How well do first-principles methods describe Yb2Ni3B6 (Cmmm)?

Volume. Calculations give 10.23 Å³/atom with r²SCAN. In the lab it is 10.27 Å³/atom (diffraction).